Calculated properties

With r2SCAN meta-GGA, we obtain for the (110) surface of Ba2YTaO6 (Fm-3m) (9.0 Å film) a theoretical band gap of 2.71 eV. In the lab, bulk Ba2YTaO6 (Fm-3m) shows a band gap of 4.6 eV (powder, diffuse reflectance).
Calculations on the (0001) surface of Hf3Sb (P63/mmc) (7.7 Å film) with DFT (PBE) yield a theoretical band gap of 0.00 eV.
With HSE06@PBE, we obtain for rhombohedral In₂Li₂RbCs₃Cl₁₂ (#160) a theoretical band gap of 4.74 eV.
Calculations on the trigonal Cd₂SSe(112̄0) surface (#156) (8.4 Å film) with LAK yield a theoretical band gap of 2.38 eV.
With HSE06 hybrid DFT, we obtain for an ultrathin sheet of Sn₃H (with F for the outermost H) (remark: doubtful: the k-points may have missed a band edge, or a crossing of bands) a theoretical band gap of 0.16 eV.
Calculations on NaLiTaNbO6 (R3) with HSE06@PBE yield a theoretical band gap of 6.16 eV.
With DFT (PBEsol), we obtain for the trigonal In₂PAs(112̄0) surface (#156) (4.2 Å film) a theoretical band gap of 1.83 eV.
Calculations on the (100) surface of CaFeCoAs2 (I-4m2) (7.8 Å film) with PW91 (remark: doubtful) yield a theoretical band gap of 0.00 eV.
With HSE06 hybrid DFT, we obtain for the (100) surface of TiO2(B) (C2/m) (5.9 Å film) a theoretical band gap of 4.90 eV. Experiment gives TiO2 (TiO2 (B), C2/m) a band gap of 3.0 eV (n-type).
With r2SCAN meta-GGA, we obtain for trigonal WMo₃Cr₄N₈ (#164) (remark: doubtful) a theoretical band gap of 0.00 eV.
With HSE06@PBE, we obtain for Cd4ZnS5 (Cm) a theoretical band gap of 2.21 eV.
Calculations on a sheet of BAs (P63/mmc) (4 layers) with LDA (VWN) (remark: doubtful: the gap is so narrow that the bands may be crossed or inverted) yield a theoretical band gap of 0.02 eV. In the lab, bulk BAs (zincblende, F-43m) shows a band gap of 1.82 eV.
Calculations on trigonal Al₂PSb (#156) with r2SCAN meta-GGA yield a theoretical band gap of 0.75 eV.
Calculations on monoclinic BiSb₃Te₆ (#6) with PBE+D3(BJ) (remark: doubtful: the gap is so narrow that the bands may be crossed or inverted) yield a theoretical band gap of 0.10 eV. Measurements on BiSb3Te6 (alloy, R-3m) find a band gap of 0.17 eV (FTIR absorption edge).
Calculations on the tetragonal LaSbTe(100) surface (#129) (8.7 Å film) with DFT (PBE) yield a theoretical band gap of 0.15 eV.
Calculations on the hexagonal Co₂PBr(112̄0) surface (#187) (6.4 Å film) with DFT-LDA yield a theoretical band gap of 0.00 eV.